When Cu4S4Zr (No. 121) is calculated with DFT (LDA) (remark: doubtful: it includes the strain energy of another functional's geometry), the energy of formation is -0.66 eV per atom.
We ran DFT-PBEsol on Cu5Ni4Sn3 (No. 156) (under biaxial strain of +0.5% in the (11-20) plane) and found that its density of states within about 0.4 eV of the Fermi level is 0.469 states/eV per atom, its energy relative to the unstrained cell is 0.478 meV/atom and its mean in-plane stress, positive in tension is 1.168 GPa.
We ran OFR2 on SbSc (No. 194) and found that its density of states within about 0.2 eV of the Fermi level is 0.204 states/eV per atom and its mean Fermi velocity is 4.860 10⁵ m/s.
We ran DFT (r2SCAN) on Cu4InGaAl2S8 (Amm2) and found that its volume is 19.0 Å³ per atom.
When C16H16N2S4 (P-1) is calculated with r2SCAN+D3(BJ) (remark: doubtful), the hole mass (harmonic mean over directions) is 6.675 m_e.
When Ge2Si (P-62m) is calculated with DFT (LDA) (remark: doubtful: it includes the strain energy of another functional's geometry), the energy of formation is 0.36 eV per atom.
When AgFeP (P4/nmm) (at 1.5 GPa) is calculated with DFT (r2SCAN), the density of states within about 0.2 eV of the Fermi level is 0.272 states/eV per atom.
When Sb3Sn (No. 166) is calculated with DFT (r2SCAN), the volume is 30.7 Å³ per atom.
When YLuZr6Cu4 (I4mm) is calculated with DFT (LDA) (remark: doubtful: it includes the strain energy of another functional's geometry), the energy of formation is -0.09 eV per atom.
When Br2ClCs2Hg2I3 (No. 6) (uniaxial [001] strain of +0.8%) is calculated with DFT (r2SCAN), the mean electron mass is 0.66 electron masses.
When InTe (Fm-3m) (+2.4% uniaxial strain along [111]) is calculated with DFT (r2SCAN), the volume is 30.5 Å³ per atom. When unstrained InTe (Fm-3m) is measured, the volume is 29.22 Å³/atom (diffraction).
When a 2D sheet of Bi4GeSe8Sn is calculated with r2SCAN+D3(BJ) (remark: doubtful), the electron affinity is 5.65 eV.